compound	symmetry	case	method	remark	result	measured
Ba2SrTi3O9	P4mm	-	hybrid DFT (HSE06)	-	calculated widest gap in the density of states around E$_{F}$ 3.222 eV; calculated HOMO-LUMO energy gap ΔE$_{HL}$ 3.222 eV	-
CoNiCu$_{2}$	I$\bar{4}$m2	-	DFT-PBEsol	-	E$_{form}$ 0.12 eV/atom	-
CoNiAl$_{2}$	-	thin (110)-oriented layer, approximately 10 Å thick	DFT (r2SCAN)	-	magnetic moment 0.17 μB/atom	-
L12 TaIr$_{3}$	-	-	MACE-MPA-0 (machine-learned potential)	-	mean atomic volume 15.1 Å^3/atom	volume = 14.70 Å³/atom (diffraction)
scotlandite (lead sulfite)	-	(010) slab, 5.3-Å-thick slab	DFT-PBEsol	-	calculated minimum direct energy gap 3.384 eV	-
(001) B31 manganese phosphide surface	-	11.7-Å-thick slab	SevenNet-0 (machine-learned potential)	-	surface energy 1.60 J/m²	-
cubic titanium trialuminide	-	-	EAM (force field)	-	mean atomic volume 16.6 Å^3/atom	-
rock-salt ScN	Fm-3m	(001) surface, 6.8 Å film	DFT (r2SCAN)	-	EA 3.11 eV	-
VAlBi	P3112	(0001) surface, 4.8 Å film	vdW-DF-cx	-	vacuum work function 3.81 eV	-
(110) ThCoGa$_{4}$ surface	Cmcm	8.0-Å-thick slab	DFT (r2SCAN)	-	vacuum work function 3.75 eV	-
Na$_{3}$In	I4/mmm	neutral vacancy on the In sublattice, 32-site supercell, μ_Na at the Na-rich limit	DFT-PBEsol	doubtful	ΔE$_{f}$ 0.33 eV	-
TaW$_{2}$N$_{3}$	R32	-	r2SCAN+rVV10	-	density of states N(E) averaged over approximately E$_{F}$ ± 0.4 eV 0.448 states/eV per atom	-
PrRu3C2 (praseodymium ruthenium carbide)	P6/mmm	-	DFT-PBE	-	mean atomic volume 12.7 Å^3/atom	-
SnSi$_{3}$S$_{8}$	C2	-	DFT-PBEsol	doubtful: it includes the strain energy of another functional's geometry	E$_{form}$ -0.57 eV/atom	-
In2GaAlN4	P3m1	(11-20) surface, 5.1 Å film	DFT-PBE	-	average nearest-neighbor distance 1.966 angstrom; film thickness t from the outermost nuclear positions 3.800 angstrom; shortest interatomic distance d$_{min}$ 1.813 angstrom	-
CoPt	Pmma	(001) surface, 9.1 Å film	AM05	-	magnetic moment 1.20 μB/atom	-
MgCd	P3m1	In substitutional on Cd (site 2 of 3), +1.5% equibiaxial strain parallel to (0001), In doping level 8.33%	DFT-PBE	-	a-axis lattice constant 3.273 angstrom; lattice constant c 14.74 angstrom; average bond length at the dopant site (12 nearest neighbors) 3.205 angstrom; relative variation of the volume per atom 1.085 %	-
Hf$_{2}$Zr$_{2}$CN$_{3}$	R3m	Bi substitutional on Zr (next to 3 C and 3 N), 1 of 8 replaced	DFT-PBEsol	-	energy of substitution 7.07 eV	-
(110) B3 aluminum antimonide surface	-	8.8-Å-thick slab	DFT-PBE	-	surface energy 0.54 J/m²	-
HfZrS$_{3}$O	Amm2	-	DFT-PBE	doubtful: the cell and its end members may not have kept one structure	mixing energy relative to HfZrO$_{4}$ and HfZrS$_{4}$ in the Cmmm structure 57.73 meV/atom	-
W$_{2}$MoN$_{3}$	Pmn2$_{1}$	O substitutional on N (next to 3 Mo and 3 W), with 8.33% oxygen	PW91	-	density of states N(E) averaged over approximately E$_{F}$ ± 0.4 eV 0.465 states/eV per atom	-
GaAl4As5	I-4	neutral Ga-on-Al antisite, 30-atom cell	DFT-PBEsol	-	mean outward relaxation of the nearest neighbours around the defect -0.002 angstrom; maximum displacement of a host atom from its unrelaxed position 0.004 angstrom	-
(11$\bar{2}$0) CuPt-type InGaP$_{2}$ surface	-	4.1-Å-thick slab	DFT-PBE	-	calculated minimum direct energy gap 2.023 eV	bulk Ga0.5In0.5P (CuPt-ordered, R3m): band gap = 1.85 eV (298 K, ordered alloy, smallest gap observed)
TaNbO$_{5}$	P2$_{1}$/m	neutral vacancy on the O sublattice (site 4 of 4), 28 atoms per supercell, pure elements as reference	SevenNet-l3i5 (machine-learned potential)	-	ΔE$_{f}$ 5.12 eV	-
(100) rutile tin dioxide surface	P4$_{2}$/mnm	11.9-Å-thick slab	hybrid DFT (HSE06)	-	ionization potential (IP) 9.17 eV	SnO2 (P42/mnm): ionisation energy = 8.6 eV
PtPdGeSi	Pmc21	(110) surface, 9.3 Å film	DFT-PBEsol	-	density of states N(E) averaged over approximately E$_{F}$ ± 0.2 eV 0.353 states/eV per atom	-
Hf$_{4}$C$_{2}$N	F222	-	PET-OMat-S (machine-learned potential)	-	mean atomic volume 13.9 Å^3/atom	-
CaZnHf$_{2}$O$_{4}$F$_{4}$	Cm	-	DFT-PBEsol	-	m$_{e}$* 0.63 mₑ	-
(11$\bar{2}$0) Zn$_{2}$SeTe surface	P3m1	4.2-Å-thick slab	GLLB-SC	-	calculated band-gap energy 4.46 eV	bulk ZnSe0.5Te0.5 (alloy, F-43m): band gap = 2.12 eV
Mg$_{3}$ZnO$_{4}$	Pmm2	+0.75% biaxial strain in the (010) plane (hexagonal {0001})	PBE+D3(BJ)	-	calculated widest gap in the density of states around E$_{F}$ 1.873 eV; calculated HOMO-LUMO energy gap ΔE$_{HL}$ 1.873 eV	-
As$_{2}$SSe$_{2}$	-	P substitutional on S (1-fold site) in a sheet, with 25% phosphorus	DFT-PBE	doubtful	vacuum work function 4.91 eV	-
Fe$_{7}$WNi$_{2}$	Amm2	-	EAM (force field)	doubtful: it relaxed to a cell whose proportions differ from the given one's by over 8%	Voigt–Reuss–Hill shear modulus 70.44 GPa; VRH-averaged elastic modulus E 185.7 GPa; highest Gamma-point phonon wavenumber of the calculated cell 322.7 1/cm; mixing energy relative to Fe$_{4}$Ni and W$_{4}$Ni in the Fmmm structure -21.44 meV/atom; Poisson's ratio (Voigt–Reuss–Hill average) 0.318; polycrystalline longitudinal sound velocity 5.269 km/s	-